[WC] fcc cobalt metal (111) surface, 10.0 Å thick layer: density of states within about 0.2 eV of the Fermi level = 1.128 states/eV per atom, spin polarisation near the Fermi level = -72.38 %, largest spin moment on one atom = 1.758 μB
[DFT (PBE)] SnGeN2 (010) surface [Ima2], 7.7 Å thick layer: calculated smallest direct gap = 1.898 eV
[DFT (PBEsol)] zinc blende cadmium(II) telluride [F-43m], antimony substituting for cadmium, 1 out of 16: lattice constant a = 6.534 Å, mean distance from the doped site to its 4 nearest neighbours = 3.009 Å, change in volume per atom = 2.086 %
[r2SCAN+D3(BJ)-ATM] Ta2O5 (ditantalum pentoxide) [Cmmm], (010) facet, 19.5 Å thick layer: electron affinity = 4.5 eV [measured: Ta2O5 (phase not stated): electron affinity 3.3 eV]
[DFT (PBEsol)] CoCuO4 [Cmmm]: density of states within about 0.4 eV of the Fermi level = 0.749 states/eV per atom, spin polarisation near the Fermi level = -16.28 %, largest spin moment on one atom = 0.908 μB
[DFT (r2SCAN)] TaNbC2 [P3], neutral Ta vacancy (site 1 of 3), 36-atom cell: mean outward shift of the defect site's first shell of neighbours = 0.397 Å, largest shift of a host atom = 0.942 Å
[revPBE] tetragonal chromium monoboride (110) surface, 6.1 Å thick layer (remark: doubtful): density of states within about 0.2 eV of the Fermi level = 0.750 states/eV per atom
[RPBE] FeSe (iron monoselenide) [P4/nmm], two-dimensional structure, 2 ML (remark: doubtful): work function = 4.2 eV [measured: FeSe (P4/nmm): work function 5.05 eV (on the (001) face, by laser photoemission, on a cleaved crystal)]
[PBEsol+D3] AlB2N3 [I-4m2], (100) surface, 8.1 Å film: calculated smallest direct gap = 1.476 eV
[DFT (PBEsol)] NiCu (11-20) surface [P-6m2], 7.4 Å thick layer: mean distance to the nearest neighbour = 2.384 Å, distance between the film's outermost nuclei = 6.122 Å, shortest distance between two atoms = 2.327 Å
[DFT (PBEsol)] AlCu [P-6m2], (11-20) surface, 13.8 Å film: work function = 4.2 eV
[MACE-MPA-0 (machine-learned potential)] InBP2 [P3m1]: formation energy = 0.2 eV per atom
[DFT (PBE)] HfTiB2 (100) surface [Pmn2_1], 7.8 Å thick layer: work function = 3.8 eV
[PBE0@PBE] Mo3WS4Te4, two-dimensional structure: calculated band gap = 2.2 eV
[DFT (LDA)] D022 zirconium trialuminide (100) surface, 4.0 Å thick layer: work function = 4.1 eV [measured: ZrAl3 (phase not stated): work function 3.31 eV (1400 K, approximate)]
[DFT (r2SCAN)] In2Si25C27 [R3m], far pair (remark: doubtful): interaction energy of the pair (negative for attraction) = -0.356 eV
[PET-OMat-S (machine-learned potential)] MnVO4 [Cmmm] (remark: without LO-TO splitting): highest zone-center phonon frequency = 673 cm⁻¹
[DFT (LDA)] SnMoSe4 [P-6m2], arsenic substituting for selenium (next to 3 Mo), 1 out of 16: density of states within about 0.4 eV of the Fermi level = 0.358 states/eV per atom
[DFT (PBEsol)] Ru4Ge3Si [R3], bismuth substituting for silicon, 1 out of 4: calculated gap between filled and empty levels = 0.000 eV
[PBE+D3(BJ)] HfZr2VSe8 [C2/m], two-dimensional structure, 1 layer thick (remark: doubtful): cleavage energy = 0.5 J/m²
[DFT (LDA)] GaB3Sb2P2 [Cmm2] (remark: doubtful: the k-mesh, or the interpolation on it, may be too coarse): shear modulus (Hill average) = 83.21 GPa, Young's modulus (Hill average) = 200.0 GPa, Poisson's ratio (Hill average) = 0.202, Vickers hardness (empirical estimate) = 12.56 GPa, longitudinal speed of sound in a polycrystal = 6.547 km/s, transverse speed of sound in a polycrystal = 4.001 km/s
[RPBE] IrCoAl2 (110) surface [Fm-3m], 6.2 Å thick layer (remark: doubtful: it includes the strain energy of another functional's geometry): surface energy = 2.0 J/m²
[DFT (r2SCAN)] ZrTaTe4 [P-3m1]: density of states within about 0.4 eV of the Fermi level = 0.453 states/eV per atom
[PET-OMat-S (machine-learned potential)] Li2CuMoWO8 [P1]: volume = 11 Å³ per atom